## lithium hexafluorozirconate (space group No. 162), -1% biaxial strain in the (0001) plane
PBE0@PBE results
calculated smallest direct gap: 10.46 eV

## HfSn<sub>3</sub>S<sub>7</sub>Se (space group No. 156), at 3 GPa
HSE06@PBE results
calculated band gap: 1.28 eV

## AlB<sub>2</sub>N<sub>3</sub> (space group No. 42)
HSE06 results
calculated band gap: 3.55 eV

## β-iron monoboride, -2.25% biaxial strain in the (001) plane
PBE results
remark: doubtful
energy relative to the unstrained cell: 13.55 meV/atom

## ZrSnS<sub>4</sub>, nanosheet
HSEsol results
ionization energy: 7.27 eV

## Co2NiSi6 (space group I4/mmm), +2% biaxial strain in the (100) plane, other dimensions held
PBE results
calculated band gap: 0.00 eV

## Ba2HoCoSe5 (space group P-1)
PBE results
formation energy: -1.72 eV per atom

## NiFe (space group No. 221), at 5 GPa
LDA results
density of states within about 0.2 eV of the Fermi level: 1.533 states/eV per atom
spin polarisation near the Fermi level: -83.77 %
largest spin moment on one atom: 2.582 μB
experiment: NiFe (alloy, Fm-3m) at ambient pressure: ordered moment = 2.6 μB (for Fe, neutron diffuse scattering)

## alpha-GeTe (space group R3m), -0.5% biaxial strain in the (11-20) plane
SevenNet-0 (machine-learned potential) results
energy relative to the unstrained cell: 0.244 meV/atom
mean in-plane stress, positive in tension: -0.282 GPa

## K2SnCSiO7 (space group P21/m)
PBEsol results
volume: 15.5 Å³ per atom

## Ta<sub>3</sub>MoSi<sub>4</sub> (space group No. 6)
PBEsol results
remark: doubtful: it includes the strain energy of another functional's geometry
formation energy: -0.43 eV per atom

## perovskite sodium antimonate, started as Pnma
r2SCAN+D3(BJ) results
remark: doubtful: it includes the strain energy of another functional's geometry
formation energy: -1.83 eV per atom

## ordered Ge<sub>0.5</sub>Si<sub>2.5</sub>N<sub>4</sub> (space group No. 6), +1% biaxial strain in the (001) plane
rSCAN results
calculated smallest direct gap: 4.732 eV

## ZrNbN2 (space group P4/mmm), +1% uniaxial strain along [001]
PET-OMat-S (machine-learned potential) results
volume: 11.6 Å³ per atom

## Hg2TeS (space group Ima2)
TPSS results
remark: doubtful: it includes the strain energy of another functional's geometry
formation energy: 0.14 eV per atom

## Rb2B2VO6 (space group R-3m)
PBE+U results
volume: 13.4 Å³ per atom

## dibarium silicide (space group No. 225), -0.75% biaxial strain in the (001) plane
CHGNet 0.3.0+D3(BJ) (machine-learned potential) results
volume: 39.9 Å³ per atom

## TaPtTe<sub>4</sub> (space group No. 12)
PBE+D3(BJ) results
density: 9.400 g/cm³
mean distance to the nearest neighbour: 2.736 Å
lattice constant a: 13.51 Å
lattice constant b: 3.828 Å
lattice constant c: 6.942 Å
β of the conventional cell: 119.3 °

## TaSbO<sub>5</sub> (space group No. 38)
PBE results
electron effective mass: 0.51 electron masses

## molybdenum mononitride (space group No. 194)
PBE+rVV10L results
density of states at the Fermi level: 0.374 states/eV per atom

## ordered NiGe<sub>0.5</sub>Si<sub>0.5</sub> (space group No. 11), at 2 GPa
PBE results
longest distance from Ni to its first shell of neighbours: 2.857 Å
change in volume: -1.309 %

## ordered Ba<sub>0.5</sub>Sr<sub>0.5</sub>TiO<sub>3</sub> (space group No. 123), +0.8% uniaxial strain along [001]
AM05 results
energy relative to the unstrained cell: 0.655 meV/atom
uniaxial stress, positive in tension: 2.128 GPa

## ordered W<sub>0.5</sub>Mo<sub>0.5</sub>N (space group No. 25), +3% shear strain between [001] and [100]
PBEsol results
calculated band gap: 0.00 eV

## Ni<sub>2</sub>CuSn (space group No. 40), -2.4% biaxial strain in the (001) plane
PET-MAD-S 1.6 (machine-learned potential) results
energy relative to the unstrained cell: 11.36 meV/atom
mean in-plane stress, positive in tension: -5.622 GPa